DFT results

Calculations on HoOs₂Ge₂ (I4/mmm, No. 139) with r2SCAN+rVV10 yield a total magnetic moment per atom of 0.80 μB per atom.

Calculations on PtFe (Pm3̄m, No. 221) (under an applied pressure of 7.5 GPa) with DFT-LDA yield a total magnetic moment per atom of 1.70 μB per atom. Experimentally, PtFe (P4/mmm) at ambient pressure has a saturation moment per atom of 1.7 μB (magnetization).

With DFT (PBEsol), we obtain for spinel NiCr₂O₄ (Fd3̄m, No. 227) (uniaxial strain ∥ [001]: -2.25%) a total magnetic moment per atom of 0.57 μB per atom. In experiments on unstrained NiCr2O4 (spinel, Fd-3m), the saturation moment per atom is 0.0471 μB (4 K).

Calculations on Ba₂PrSbO₆ (Fm3̄m, No. 225) (+2.4% biaxial strain in (110), no Poisson relaxation) with DFT (PBEsol) yield a total magnetic moment per atom of 0.20 μB per atom.

Calculations on KBiCrO₃ (Imm2, No. 44) with DFT (PBEsol) yield a total magnetic moment per atom of 0.48 μB per atom.

Calculations on PrSmO₃ (P3m1, No. 156) with DFT (PBEsol) yield a total magnetic moment per atom of 1.40 μB per atom.

With DFT-LDA, we obtain for WVS₂Se₂ (P6̄m2, No. 187) (remark: doubtful: the smearing may have much effect on the result) a total magnetic moment per atom of 0.00 μB per atom.

With LAK, we obtain for Ni₄FeRu₃ (R3̄m, No. 166) (under an applied pressure of 7.5 GPa) a total magnetic moment per atom of 1.01 μB per atom.

With DFT (PBE), we obtain for CrTaC₂ (R3̄m, No. 166) ((101̄1)-layered antiferromagnetic order) a total magnetic moment per atom of 0.00 μB per atom.

Calculations on MnFePtNi (Pmmm) (+2.4% biaxial strain in the (010) plane) with DFT (PBEsol) yield a total magnetic moment per atom of 1.78 μB per atom.

With DFT (PBE), we obtain for Mg₂VAu₅B₂ (P4/mbm, No. 127) a total magnetic moment per atom of 0.00 μB per atom.

Calculations on AuMn₂TiO₄ (Pmmm, No. 47) with DFT (PBE) yield a total magnetic moment per atom of 1.17 μB per atom.

Calculations on CoAg (P6̄m2, No. 187) with revPBE yield a total magnetic moment per atom of 0.90 μB per atom.

Calculations on CuPt₂FeO₄ (C2/m, No. 12) (+3% biaxial strain in (010), no Poisson relaxation) with DFT (PBE) yield a total magnetic moment per atom of 0.16 μB per atom.

Calculations on Cu₂FeF₅ (C2/c, No. 15) with PBE+U yield a total magnetic moment per atom of 0.62 μB per atom.

With DFT (PBE), we obtain for YFeO₃ (Pm3̄m, No. 221) (cell parameters taken from YAlO₃) a total magnetic moment per atom of 0.51 μB per atom.

With PBE+U, we obtain for Ba2NiGe2O7 (P21212) a total magnetic moment per atom of 0.17 μB per atom.

With DFT (PBEsol), we obtain for MnCoPd₃Ni₃ (P4̄m2, No. 115) a total magnetic moment per atom of 1.10 μB per atom.

With PW91, we obtain for TmYAg₂ (Fm3̄m, No. 225) (+1.5% (111) biaxial strain) a total magnetic moment per atom of 0.32 μB per atom.

With LAK, we obtain for Ruddlesden–Popper K₂NiF₄ a total magnetic moment per atom of 0.00 μB per atom.

With r2SCAN meta-GGA, we obtain for B2 NiMn (Pm3̄m, No. 221) (cell parameters taken from NiGa) a total magnetic moment per atom of 2.35 μB per atom.

With WC, we obtain for RuMn (Pm-3m) a total magnetic moment per atom of 1.52 μB per atom.

With HSEsol, we obtain for a 2D slab of CoBrCl (in-plane strain: +1%, biaxial) a total magnetic moment per atom of 1.00 μB per atom.

Calculations on RhFe (Cmmm, No. 65) with DFT-LDA yield a total magnetic moment per atom of 1.47 μB per atom. Experiment gives RhFe (CsCl-type, Pm-3m) a saturation moment per atom of 1.85 μB (polycrystal, 52.0 at.% Rh; high-temperature ferromagnetic phase, extrapolated to 0 K, magnetization).